Calculated properties

| formula | symmetry | system | functional | remark | result | experimental value |
|---|---|---|---|---|---|---|
| monoclinic SbS2 | C2/m, #12 | bismuth atom occupying an antimony lattice site (site 2 of 2), sublattice concentration 1/12 | r2SCAN+D3(BJ) | - | theoretical widest gap near the Fermi level 1.336 eV; theoretical gap between filled and empty levels 1.336 eV | - |
| monoclinic Ba2OFAt | C2/m, #12 | neutral fluorine vacancy, 30-atom supercell | DD-r2SCANH | - | theoretical widest gap near the Fermi level 3.119 eV; theoretical gap between filled and empty levels 1.721 eV; net spin moment of the cell 1 μB; largest spin moment on one atom 0.037 μB | - |
| monoclinic MgB2F8 | C2/m, #12 | neutral fluorine vacancy (site 1 of 3), 33-atom supercell | RS-DDH | doubtful | theoretical widest gap near the Fermi level 6.926 eV | - |
| monoclinic Cd3LiKO4 | Cm, #8 | mercury atom occupying a cadmium lattice site (site 2 of 3), 11.1% Hg doping | r²SCAN | - | theoretical widest gap near the Fermi level 1.076 eV; theoretical gap between filled and empty levels 1.076 eV | - |
| β-magnesium molybdate | - | - | DD-RSH-CAM | - | theoretical widest gap near the Fermi level 7.481 eV; theoretical gap between filled and empty levels 7.481 eV | band gap 4.97 eV (single crystal, optical absorption edge) |
| monoclinic GaZnAgS3 | Cm, #8 | selenium atom occupying a sulfur lattice site (next to 1 Ag, 1 Ga and 2 Zn), sublattice concentration 1/18 | GGA-PBEsol | - | theoretical widest gap near the Fermi level 0.681 eV; theoretical gap between filled and empty levels 0.681 eV | - |
| RhSbS | P213 | - | HSE | - | theoretical widest gap near the Fermi level 1.552 eV; theoretical gap between filled and empty levels 1.552 eV | - |
| Hg2Zn3S5 | Cm | Al substituting for Zn (site 3 of 3), 1 in 9 | HSE | - | theoretical widest gap near the Fermi level 1.632 eV; theoretical gap between filled and empty levels 0.000 eV | - |